Computed values

## LaTiN₂ (R3̄m, #166)
DFT (PBEsol) results
resistivity at 300 K: 22.0 μΩ cm

## Cd3ZnO4 (P-43m)
LAK results
computed band gap: 0.37 eV
experiment: Cd3ZnO4 (alloy, Fm-3m): optical gap 2.8 eV

## Pt2Si (I4/mmm), +2.4% biaxial strain in the (100) plane
AM05 results
volume: 15.5 Å³ per atom
experiment: unstrained Pt2Si (I4/mmm): volume 15.49 Å³/atom (diffraction)

## LiNaHgF₆ (P312, #149)
SevenNet-0 (machine-learned potential) results
remark: doubtful: it relaxed to a cell whose proportions differ from the given one's by over 8%; without LO-TO splitting
top optical phonon: 321 cm⁻¹

## ZrTiSe4 (P2/m), -1% uniaxial strain along [010]
r2SCAN+D3(BJ) results
lowest optical phonon at the zone centre (negative if imaginary): -51.13 cm⁻¹

## W₂Mo₂Si₅Ge₃ (I4mm, #107)
DFT (PBEsol) results
density of states within about 0.4 eV of the Fermi level: 0.170 states/eV per atom
shear modulus (Hill average): 178.6 GPa
Young's modulus (Hill average): 417.4 GPa
highest zone-centre vibration of the computed cell: 408.3 cm⁻¹
energy of mixing from WMoGe4 and WMoSi4 in the P4/mmm structure: 20.27 meV/atom
Poisson's ratio (Hill average): 0.168

## MgZn₇O₈ (P3m1, #156), -1.5% equibiaxial strain in (0001)
DFT (PBEsol) results
lowest optical phonon at the zone centre (negative if imaginary): 85.22 cm⁻¹

## MnSnF₆ (P1̄, #2)
HISS results
net moment: 0.00 μB per atom

## rhombohedral vanadium trioxide
hybrid DFT (HSE06) results
volume: 10.1 Å³ per atom
experiment: volume 9.88 Å³/atom (diffraction)

## Mg2Cd2Se3Te (Cm)
MS0 results
remark: doubtful: it includes the strain energy of another functional's geometry
energy of formation: -0.79 eV per atom

## BaLuF₅ (P4/mmm, #123)
DFT (PBEsol) results
lowest optical phonon at the zone centre (negative if imaginary): 79.81 cm⁻¹
mean electronic relative permittivity: 2.764
long-wavelength refractive index (mean over directions): 1.663
birefringence (extraordinary less ordinary index): -0.027

## TaCu (Cmmm, #65), constrained to the TaAl lattice
DFT (r2SCAN) results
density of states within about 0.2 eV of the Fermi level: 0.849 states/eV per atom
mean Fermi velocity: 5.242 10⁵ m/s
Drude plasma energy (mean over directions): 6.627 eV
resistivity times mean free path, ρλ (mean over directions): 6.817 10⁻¹⁶ Ω m²

## PtVTe₃S (P3m1, #156)
r2SCAN+SOC results
net moment: 0.27 μB per atom

## Ti₆Ni₄InGa (I4/mmm, #139)
PET-OMat-S (machine-learned potential) results
bulk modulus: 122 GPa

## BaPdIn (P6̄m2, #187)
DFT (LDA) results
elastic constant C44: 16.83 GPa

## Ca₅OSe₄ (I4̄m2, #119), constrained to the Cd₅OSe₄ lattice
hybrid DFT (HSE06) results
computed smallest direct gap: 3.861 eV

## LiAgGa₂S₄ (I4̄2m, #121)
PET-OMAD-S+D3(BJ) (machine-learned potential) results
energy of formation: -0.84 eV per atom

## Na₂TlNbO₄ (I4̄2m, #121), biaxially strained by -3% in the (001) plane, cell otherwise fixed
GAM results
lowest optical phonon at the zone centre (negative if imaginary): 61.80 cm⁻¹
mean electronic relative permittivity: 3.655
long-wavelength refractive index (mean over directions): 1.912
birefringence (extraordinary less ordinary index): -0.091

## RbCdLaF₆ (P312, #149)
DFT (r2SCAN) results
remark: doubtful
hole mass (harmonic mean over directions): 6.550 m_e

## 10H-ZnS (P63mc), -2.4% biaxial strain in the (0001) plane
SevenNet-l3i5 (machine-learned potential) results
volume: 19.6 Å³ per atom
experiment: unstrained ZnS (10-layer polytype, P63mc): volume 19.76 Å³/atom (diffraction)

## delafossite PdCoO2 (R-3m), +1.2% biaxial strain in the (0001) plane
DFT (LDA) results
density of states within about 0.2 eV of the Fermi level: 0.157 states/eV per atom
mean Fermi velocity: 5.441 10⁵ m/s
energy relative to the unstrained cell: 3.330 meV/atom
mean in-plane stress, positive in tension: 4.739 GPa

## Y2NBi (P4/nmm), +1% biaxial strain in the (110) plane
HSE12+SOC results
computed band gap: 0.00 eV

## AuAg₃ (I4/mmm, #139)
r2SCAN+D3(BJ)-ATM results
density of states within about 0.2 eV of the Fermi level: 0.252 states/eV per atom
mean Fermi velocity: 13.35 10⁵ m/s

## Cd4STe3 (Cm)
DFT (r2SCAN) results
remark: without LO-TO splitting
top optical phonon: 256 cm⁻¹